First-principles data

* Ag3GeTe4 (Pmn2_1): r²SCAN volume 31.0 Å³/atom
* Cu3TaS3Te (R3m), -1% uniaxial strain along [1-100]: HSE06 volume 22.7 Å³/atom
* La2Sn2O7 (Fd-3m), -1.5% strain applied along the [110] axis: HSE06 volume 13.8 Å³/atom
* ZrNiAgSi2 (I-4m2): HSE06 volume 15.1 Å³/atom
* La5SbBi4 (I4/m), -1% strain applied along the [001] axis: PET-MAD-S 1.6 (machine-learned potential) volume 36.2 Å³/atom
* Hg2MgSTe2 (I-4m2), -1% isotropic strain within the (110) plane: r²SCAN volume 31.4 Å³/atom
* Ni9InSn2 (P-6m2): PBEsol volume 13.6 Å³/atom
* LiNbO2 (P63/mmc), -1.5% uniaxial strain along [1-100]: r²SCAN volume 9.4 Å³/atom; vs observed: unstrained LiNbO2 (P63/mmc): volume = 9.66 Å³/atom (diffraction)
* Pd3Au3In2 (Pmmm): MACE-MPA-0 (machine-learned potential) volume 17.5 Å³/atom
* In3Ga4Sb3As4 (R3m), at 1.5 GPa: r²SCAN volume 27.2 Å³/atom
* MnFe (R-3m): TM (remark: doubtful) volume 10.5 Å³/atom
* CsNbCl3 (P6_3/mmc): MACE-MPA-0 (machine-learned potential) (remark: doubtful: it relaxed to a cell whose proportions differ from the given one's by over 8%) volume 28.7 Å³/atom
* LaY3Co2In2 (Cm), +1% isotropic strain within the (001) plane: PBEsol volume 23.8 Å³/atom
* In3AlN2As2 (P3m1): MS0 volume 20.0 Å³/atom
* LaZrNbO6 (P-31c): PBEsol volume 14.2 Å³/atom
* ScNiBi2 (P4/nmm): r²SCAN volume 22.3 Å³/atom
* Cd5PbS3Se3 (P3m1): PBEsol volume 28.0 Å³/atom
* CdAs2 (I4_122): LDA volume 23.7 Å³/atom
* Sn2NbPbO6 (P4mm): PBEsol volume 14.5 Å³/atom
* Sr2V2O5 (Pmmm): PBEsol volume 12.3 Å³/atom
* RhAl (P2_13): HISS+SOC volume 13.5 Å³/atom
* Zr2N2O (I4/mmm), +2% isotropic strain within the (100) plane: PBEsol volume 17.8 Å³/atom
* Mg3ZnSe2Te2 (R3m): PBEsol volume 28.3 Å³/atom
* ThMn2Si2 (I4/mmm), ↑↑↓: r²SCAN (remark: doubtful) volume 16.6 Å³/atom; vs observed: ThMn2Si2 (I4/mmm): volume = 16.70 Å³/atom (diffraction)